Calculations on Al1 As1 In1 Sb1 (R3m) with PBEsol yield a lattice constant a of 4.306 Å, a lattice constant c of 21.33 Å, a density of 4.923 g/cm³, a mean distance to the nearest neighbour of 2.611 Å and a shortest distance between two atoms of 2.575 Å. Calculations on ZrNBr (Pmmn) with r2SCAN+D3(BJ) yield a lattice constant a of 3.611 Å, a lattice constant b of 4.104 Å and a lattice constant c of 8.701 Å. Experimentally, ZrNBr (Pmmn) has a = 3.581, b = 4.116, c = 8.701 Å (diffraction, on the paper's own axes). Calculations on Bi1 Sb1 Se4 Sn1 (R3m) with rev-vdW-DF2 yield a lattice constant a of 4.141 Å and a lattice constant c of 39.57 Å. With PBE, we obtain for N_{O} (next to 1 Nb, 1 Pb and 1 Sc) in Nb1 O6 Pb2 Sc1 (Amm2) (16.7% N-doped) a lattice constant a of 8.320 Å, a lattice constant b of 5.824 Å, a lattice constant c of 6.000 Å, a mean distance from the doped site to its 3 nearest neighbours of 2.222 Å and a change in volume per atom of 1.066 %. Calculations on S substituting for P in Y2PCl3 (P4/mmm) (1 in 4) with r2SCAN yield a lattice constant a of 5.517 Å, a lattice constant c of 5.281 Å, a mean distance from the doped site to its 4 nearest neighbours of 2.815 Å and a change in volume per atom of -0.725 %. Calculations on C3 Nb2 Ta1 (Immm) with PBE yield a lattice constant a of 3.171 Å, a lattice constant b of 4.475 Å, a lattice constant c of 9.516 Å, a density of 9.907 g/cm³, a mean distance to the nearest neighbour of 2.233 Å and a shortest distance between two atoms of 2.228 Å. Calculations on Ga_{Al} in Al2 Cu1 Ni1 (P4/mmm) (6.25% Ga-doped) with PBE yield a lattice constant a of 2.924 Å, a lattice constant c of 5.942 Å, a mean distance from the doped site to its 14 nearest neighbours of 2.726 Å and a change in volume per atom of 0.140 %. Calculations on tetragonal WSi₂ (biaxially strained by +2% in the (001) plane) with PBEsol yield a lattice constant a of 3.266 Å and a lattice constant c of 7.769 Å. Measurements on unstrained WSi2 (body-centered tetragonal, I4/mmm) find a = 3.22, c = 7.87 Å (X-ray diffraction). Calculations on Al substituting for Si in rock-salt SiC (Fm-3m) (3.7% Al) with r2SCAN yield a lattice constant a of 4.031 Å, a mean distance from the doped site to its 6 nearest neighbours of 2.076 Å and a change in volume per atom of 0.170 %. With PBEsol, we obtain for Sb_{Si} in La1 Ru2 Si2 (I4/mmm) (25% Sb-doped) a lattice constant a of 4.256 Å, a lattice constant c of 10.13 Å, a mean distance from the doped site to its 4 nearest neighbours of 2.566 Å and a change in volume per atom of 5.707 %. Calculations on Cl_{Se} (next to 3 Cd and 1 Mn) in Cd1 Mn1 Se2 (Cm) (1 of 16 replaced) with r2SCAN yield a lattice constant a of 7.315 Å, a lattice constant b of 4.264 Å, a lattice constant c of 7.383 Å, a mean distance from the doped site to its 4 nearest neighbours of 2.726 Å and a change in volume per atom of 0.840 %. With PBEsol, we obtain for orthorhombic tridymite (SiO2) (C2221) a lattice constant a of 5.000 Å, a lattice constant b of 8.878 Å, a lattice constant c of 8.313 Å, a density of 2.163 g/cm³, a mean distance to the nearest neighbour of 1.615 Å and a shortest distance between two atoms of 1.610 Å. Measurements on it find a = 5.034, b = 8.755, c = 8.212 Å (diffraction, on the paper's own axes) and a density of 2.26 g/cm³ (α-tridymite).